At the PBE+D3(BJ) level, monoclinic ordered W<sub>0.5</sub>Mo<sub>0.5</sub>SSe in Cm (+2.4% uniaxial strain along [001]) shows a harmonic average of the effective mass of holes over crystal directions of 0.706 m₀, an E(ε) − E(0) of 6.123 meV per atom and a uniaxial stress σ (positive in tension) of 4.485 GPa.
According to PBEsol, orthorhombic ordered W<sub>0.25</sub>Mo<sub>0.75</sub>N in Fmm2 has an average volume per atom of 10.0 Å³ per atom.
Measurements on BN (P63/mmc) find a Young's modulus of 35 GPa (hexagonal, ceramic, hot-pressed, perpendicular to pressing direction), a C11 of 811 GPa (hexagonal layered, inelastic x-ray scattering), a C12 of 169 GPa (single crystal, 300 K) and a C33 of 27 GPa (hexagonal layered, inelastic x-ray scattering). Measurements on BN (cubic, F-43m) find a shear modulus of 409 GPa (isotropic average). At the GFN1-xTB (tight binding) level, h-boron nitride in P6<sub>3</sub>/mmc shows a Voigt–Reuss–Hill shear modulus of 79.69 GPa, an E<sub>VRH</sub> of 197.6 GPa, a single-crystal elastic constant C11 of 843.7 GPa, a single-crystal elastic constant C12 of 240.0 GPa, a single-crystal elastic constant C13 of 1.29 GPa and a single-crystal elastic constant C33 of 10.65 GPa.
At the PBEsol level, TaNb5AsP5 in Cm shows a unit-cell parameter a of 11.83 Å, a unit-cell parameter b of 3.331 Å, a c of 10.04 Å, a calculated density of 7.667 g/cm³, an avg. NN distance r<sub>NN</sub> of 2.523 Å and a ∠(a, c) of the conventional cell of 106.4 degrees.